Within PBEsol, CaZn2O3 (P31m) is found to have an arithmetic mean of the Voigt and Reuss shear moduli of 27.66 GPa, a Hill-averaged Young's modulus of 76.77 GPa, a C11 of 155.0 GPa, a C12 of 97.92 GPa and a C13 of 95.01 GPa.
β-hafnium molybdate (C2/c) (-2% (001) biaxial strain) was studied in r2SCAN+rVV10, where its average volume per atom equals 12.4 Å³ per atom.
Within r²SCAN, NaBaOH (P4/nmm) is found to have an E_f of -1.47 eV atom⁻¹.
Within r²SCAN, VPd5Zn (P4/mmm) is found to have a mass per unit volume of 10.17 g/cc, a mean NN distance of 2.576 Å, an a of 3.929 Å, a unit-cell parameter c of 6.858 Å and a mean distance between the vanadium site and the 12 closest atoms of 2.717 Å.
Within PBEsol+DMFT, MnTe (Cmc21) is found to have a largest screened d-shell local moment in the paramagnetic phase of 4.754 μ_B and a largest unscreened (instantaneous) d-shell local moment of 4.780 μ_B.
MnIrCoGe (F-43m) (12 GPa) was studied in PBEsol, where its magnetic moment per atom equals 1.25 μ_B/atom.
MnFeGa2 (Fm-3m) was studied in HSE06, where its E_f equals -0.01 eV atom⁻¹.
In2GaAlSb2AsP (Cm) was studied in PBEsol, where its polycrystalline longitudinal sound velocity equals 4.354 km/s, its aggregate shear-wave velocity V_S equals 2.423 km/s and its θ_D^el equals 265.8 K.
Mo2RhNi (P4/mmm) was studied in rMS-RPBEl, where its average volume per atom equals 13.7 Å³ per atom.
Within HSE06, Al2GaSb3 (R3) is found to have an average volume per atom of 29.2 Å³ per atom.
Within optPBE-vdW, NbW2C2N (Amm2) is found to have an E_f of -0.49 eV atom⁻¹.
In the lab, unstrained SiO2 (P42/mnm) shows a thermal conductivity of 80 W/(m K) (single crystal, 295 K, time-domain thermoreflectance). Within PET-OMAD-S+D3(BJ) (machine-learned potential), rutile-type silicon(IV) oxide (uniaxial [100] strain of -1%) is found to have an average κ_L at 300 K of 97.05 W/mK, a phonon thermal conductivity perpendicular to the c-axis at 300 K of 79.95 W/mK, a lattice thermal conductivity κ_L along c at 300 K of 131.2 W/mK and an isotopically pure lattice thermal conductivity κ_pure at 300 K, averaged over x, y and z of 99.48 W/mK.
Within r²SCAN, Sc8Zr2ZnIn (I4/mmm) is found to have a calculated VBM–CBM gap of 0.00 eV.
Ba2C2Te (C2/m) was studied in r²SCAN, where its conduction-band effective mass equals 0.48 m0.
SrGa2SiN4 (I-42m) was studied in TASK, where its conduction-band effective mass equals 0.24 m0.
LiScAlBiO6 (R3) was studied in MACE-MPA-0+D3(BJ) (machine-learned potential), where its arithmetic mean of the Voigt and Reuss shear moduli equals 65.43 GPa, its Hill-averaged Young's modulus equals 168.8 GPa, its C11 equals 229.6 GPa, its C12 equals 98.90 GPa, its C13 equals 80.68 GPa and its C33 equals 226.1 GPa.